{"formula": "tetragonal YAgAu₂", "sg": "P4/mmm", "xc": "TM", "density of states within about 0.2 eV of the Fermi level [states/eV per atom]": 0.596, "mean Fermi velocity [10⁵ m/s]": 5.906}
{"formula": "monoclinic LiSe₈", "sg": "C2/m", "xc": "HSE06+D3(BJ)", "density of states within about 0.2 eV of the Fermi level [states/eV per atom]": 0.212}
{"formula": "orthorhombic WTaRuNi", "sg": "Pmmm", "xc": "AM05", "density of states within about 0.2 eV of the Fermi level [states/eV per atom]": 0.696, "mean Fermi velocity [10⁵ m/s]": 5.026, "Drude plasma energy (mean over directions) [eV]": 6.532, "resistivity times mean free path, ρλ (mean over directions) [10⁻¹⁶ Ω m²]": 7.145}
{"formula": "orthorhombic NbVPt₈", "sg": "Cmmm", "xc": "DFT-r2SCAN", "density of states within about 0.2 eV of the Fermi level [states/eV per atom]": 0.940}
{"formula": "hexagonal Y₃CuSi₂Al₃", "sg": "P6̄2m", "case": "in the Y₃CuGa₂Al₃ lattice", "xc": "DFT-r2SCAN", "density of states within about 0.2 eV of the Fermi level [states/eV per atom]": 0.448}
{"formula": "La2PdCuGe2", "sg": "P-6m2", "xc": "HISS+SOC", "density of states within about 0.2 eV of the Fermi level [states/eV per atom]": 0.321}
{"formula": "trigonal TaTiSn₂C₄", "sg": "P3m1", "xc": "DFT (LDA)", "density of states within about 0.2 eV of the Fermi level [states/eV per atom]": 0.212}
{"formula": "cubic Ba₂IrPdO₆", "sg": "Fm3̄m", "xc": "DFT-PBEsol", "remark": "not the ground state", "density of states within about 0.2 eV of the Fermi level [states/eV per atom]": 0.506, "spin polarisation near the Fermi level [%]": -32.35, "largest spin moment on one atom [μB]": 1.192}
{"formula": "orthorhombic Ti₃Co", "sg": "Immm", "xc": "r2SCAN+rVV10", "density of states within about 0.2 eV of the Fermi level [states/eV per atom]": 1.075, "mean Fermi velocity [10⁵ m/s]": 2.569}
{"formula": "L12-ordered CoPt₃", "case": "+3% biaxial strain parallel to (001), zero out-of-plane strain", "xc": "r2SCAN+SOC", "remark": "doubtful: the run may have ended in a false, metastable or unconverged electronic or spin state", "density of states within about 0.2 eV of the Fermi level [states/eV per atom]": 1.190, "largest spin moment on one atom [μB]": 2.313, "largest orbital moment on one atom, in size [μB]": 0.086, "expt.": "unstrained CoPt3 (Pm-3m): ordered moment 1.64 μB (for Co, polarized neutron diffraction)"}
{"formula": "In5PBi2Sb2", "sg": "C2/m", "xc": "vdW-DF-cx", "density of states within about 0.2 eV of the Fermi level [states/eV per atom]": 0.435}
{"formula": "TiReSeTe3", "sg": "P3m1", "case": "on the lattice of TiZrSeTe3", "xc": "DFT (LDA)", "density of states within about 0.2 eV of the Fermi level [states/eV per atom]": 0.655}